Simulation summary

With PET-OMAD-S (machine-learned potential), we obtain for hexagonal Sn4C2TeSe in P-6m2 (pressurized to 6 GPa) an average volume per atom of 18.6 Å^3/atom.
Calculations on triclinic C30H32N2O2 in P-1 (pressurized to 1 GPa) with r2SCAN+D3(BJ) yield a cell parameter a of 7.257 Å, a lattice parameter c of 9.699 Å, a crystallographic density D_x of 1.445 g/cm^3, a ⟨d_NN⟩ of 1.149 Å, a shortest H–X distance (X in the first shell) of 1.079 Å and a first-shell H bond distance (max.) of 1.094 Å.
In experiments on unstrained SnO2 (P42/mnm), the volume is 11.91 Å³/atom (diffraction). With r²SCAN, we obtain for cubic SnO2 (tin oxide) in Fd-3m (uniaxial strain ε = -1.2% along [110]) an average volume per atom of 14.8 Å^3/atom.
With r²SCAN, we obtain for cubic V-W compound V3W5 in Im-3m a DOS within ~0.2 eV of E_F of 0.563 states/eV per atom.
With r²SCAN, we obtain for trigonal CdMg7S6Se2 in P3m1 (biaxial ε_∥ = +2%, (0001) plane) an average electron effective mass of 0.30 m_e.
With PET-MAD-S 1.6 (machine-learned potential), we obtain for monoclinic In5AlP6 (indium aluminum phosphide) in C2/m a lowest ω_opt(Γ) (< 0 if imaginary) of 35.31 cm^-1.
With HSE, we obtain for rhombohedral Ca2RuAgO6 (calcium ruthenium silver oxide) in R3 a highest spin magnetic moment among all atomic sites of 1.314 Bohr magnetons.
With PBEsol+D3, we obtain for CaZn5O6 in P3m1 (remark: doubtful: it includes the strain energy of another functional's geometry) an E_f of -1.66 eV atom⁻¹.
With SevenNet-0 (machine-learned potential), we obtain for hexagonal Hf2InP (hafnium indium phosphide) in P63/mmc a G_H of 36.91 GPa, a polycrystalline Young's modulus (Hill) of 101.0 GPa, an elastic stiffness coefficient c11 of 163.6 GPa, an elastic stiffness coefficient c12 of 108.1 GPa, an elastic stiffness coefficient c13 of 105.8 GPa and an elastic stiffness coefficient c33 of 176.1 GPa.
Calculations on Fe2In in P-3m1 (on the lattice of Fe2Al) with GGA-PBEsol yield an elastic stiffness coefficient c12 of 246.0 GPa, an elastic stiffness coefficient c13 of 201.5 GPa, an elastic stiffness coefficient c33 of 559.8 GPa, an elastic stiffness coefficient c44 of 93.26 GPa, a highest spin magnetic moment among all atomic sites of 2.150 Bohr magnetons and a Poisson's ratio (Hill) of 0.373.
With MACE-MPA-0 (machine-learned potential), we obtain for cubic Zn5NiSe8 (zinc nickel selenide) in F-43m an average volume per atom of 21.7 Å^3/atom.
Calculations on tetragonal Y2VAsO8 in I-4 with SCAN yield a strong optical absorption onset E_onset at 10 μm⁻¹ of 3.599 eV, an optical reflectance for 589 nm light of 14.25 %, a n at 589 nm of 2.213, a k at 589 nm of 0.000, a n at 193 nm of 2.239 and a k at 193 nm of 0.719.
With BEEF-vdW, we obtain for monoclinic Ta-Pd-Au compound Ta4Pd3Au in Pm a calculated band gap of 0.00 eV.
Calculations on hexagonal Ti4ZnSiC2 in P-6m2 with PET-OMat-S (machine-learned potential) yield an E_f of -0.71 eV atom⁻¹.
Calculations on ScFeC2 in Amm2 (+0.8% biaxial strain in the (001) plane) with GGA-PBEsol yield a DOS within ~0.2 eV of E_F of 0.549 states/eV per atom, a mean Fermi speed of 2.266 10⁵ m/s, a spin polarization ratio near the Fermi energy of -26.42 %, a highest spin magnetic moment among all atomic sites of 0.869 Bohr magnetons, a magnetocrystalline anisotropy energy (positive for an easy axis) of 0.006 meV atom⁻¹ and a magnetocrystalline anisotropy constant K (K > 0 for an easy axis) of 0.092 MJ/m³.
Calculations on tetragonal Ti-V-Cr-Mn compound Ti6VCrMn8 in I4/mmm with GGA-PBEsol yield a DOS within ~0.4 eV of E_F of 0.910 states/eV per atom.
Calculations on monoclinic KIBr in Cm with HISS yield a calculated minimum vertical band gap of 2.123 eV.
Calculations on C3H9ClSn in P21/m (at 2 GPa) with DD-r2SCANH yield a calculated minimum vertical band gap of 8.005 eV.
Calculations on trigonal Ti-Ni-Cu compound Ti3Ni2Cu in P-3m1 with MACE-MPA-0 (machine-learned potential) yield an elastic stiffness coefficient c44 of 13.17 GPa, a Poisson's ratio (Hill) of 0.431, a polycrystalline longitudinal sound velocity of 5.027 km/s, an aggregate shear-wave velocity V_S of 1.745 km/s and a θ_D^el of 244.8 K.
Measurements on unstrained Cr3Rh (A15, Pm-3n) find a band gap of 0 eV (a metal, no gap). Calculations on A15 Cr3Rh (applied [110]–[001] shear of +4.5%) with HISS yield a calculated band gap of 0.00 eV.
With GGA-PBEsol, we obtain for tetragonal K3SeO4F in I4/mcm a calculated minimum vertical band gap of 4.200 eV.
Calculations on BrI in Cmcm (-1% biaxial strain in the (001) plane) with rev-vdW-DF2 (remark: doubtful: it relaxed to a cell whose proportions differ from the given one's by over 8%) yield an average electron effective mass of 0.78 m_e.
Calculations on M'-YTaO4 (applied [010]–[001] shear of +2.4%) with optB88-vdW yield a hole eff. mass (directional harmonic avg.) of 1.994 m_e.
With MACE-MPA-0 (machine-learned potential), we obtain for MoTlO4 in Cmmm an average volume per atom of 13.5 Å^3/atom.
With r²SCAN, we obtain for orthorhombic Co2PtTiGe (cobalt platinum titanium germanide) in Amm2 (pressurized to 6 GPa) a DOS within ~0.4 eV of E_F of 0.636 states/eV per atom and a highest spin magnetic moment among all atomic sites of 1.490 Bohr magnetons.
Calculations on monoclinic Pb7SnS6Se2 in C2/m with GGA-PBEsol (remark: doubtful: the gap is so narrow that the bands may be crossed or inverted) yield a calculated band gap of 0.03 eV.
With HSE, we obtain for Ir3RuO8 in Immm an average volume per atom of 10.4 Å^3/atom.
Calculations on triclinic C6H8Al2O4 in P-1 (uniaxial strain ε = +1% along [001]) with GW (G₀W₀@HSE06) yield a calculated minimum vertical band gap of 5.928 eV.
With GGA-PBEsol, we obtain for tetragonal Fe-Pt compound Fe4Pt3 in I4/mmm an average volume per atom of 13.2 Å^3/atom.
With rev-vdW-DF2, we obtain for triclinic WOBr2I2 in P1 an E_f of -1.04 eV atom⁻¹.
With mBEEF, we obtain for rhombohedral Ba3Sc4O9 (barium scandium oxide) in R-3 a calculated band gap of 4.35 eV.
With MACE-MPA-0 (machine-learned potential), we obtain for rhombohedral TbLiS2 (terbium lithium sulfide) in R-3m an average volume per atom of 20.7 Å^3/atom.